First-principles data

Crystal, Space group, System, Theory, Remark, Result, lab value
ordered In₀.₄Al₀.₄Ga₀.₂P₀.₈As₀.₂, Imm2, -, PBEsol, -, empirically predicted hardness HV 5.948 GPa; longitudinal sound speed in the polycrystalline material 5.615 km s⁻¹; aggregate shear-wave velocity VS 3.121 km s⁻¹; Debye characteristic temperature from elastic data 365.6 K, -
SnAu₂Cu₃, C2/m, -3% (010) biaxial strain, HSE06, -, V/N 16 A^3/atom, -
ordered In₀.₄Ga₀.₂Al₀.₄P, I4̄m2, -, PBEsol, -, harmonic average of the effective mass of holes over crystal directions 0.243 m_e; Voigt–Reuss–Hill shear modulus 40.48 GPa; modulus of elasticity (Hill average) 103.5 GPa; elastic tensor component C11 140.4 GPa; elastic tensor component C12 33.95 GPa, -
SrMgAg2Si2, C2/m, -, PBEsol, -, V/N 20 A^3/atom, -
SnInAlSrO₆, R3, -, PBEsol, -, Voigt–Reuss–Hill shear modulus 67.02 GPa; modulus of elasticity (Hill average) 174.9 GPa; elastic tensor component C11 278.3 GPa; elastic tensor component C12 126.1 GPa; elastic tensor component C13 81.74 GPa; elastic tensor component C33 225.8 GPa, -
KIrS2, P-3m1, -, optB88-vdW, -, Debye characteristic temperature from elastic data 319.5 K, -
VW, Pm3̄m, -, HSE06, -, enthalpy of formation -0.1 eV/atom, -
ordered W₀.₅Mo₀.₅Rh, Pmmm, -, HISS, doubtful, Fermi-surface average of vF 8.212 10⁵ m/s, -
MgRbSb, P4/nmm, under 1 GPa pressure, PBEsol, -, lowest zone-center optical phonon frequency (negative if imaginary) 64.47 1/cm, -
MoLiCs₂F₆, Fm3̄m, -, mBEEF, -, magnetic moment per atom 0.3 Bohr magnetons per atom, -
W₃Te, Pm3̄n, -, HSE06, -, DOS within ~0.2 eV of EF 0.489 states/eV per atom, -
IrGa, P63/mmc, -, MS1, -, enthalpy of formation -0.1 eV/atom, "IrGa (Pm-3m): formation enthalpy -86.6 kJ/mol (give or take 0.019, by direct synthesis calorimetry)"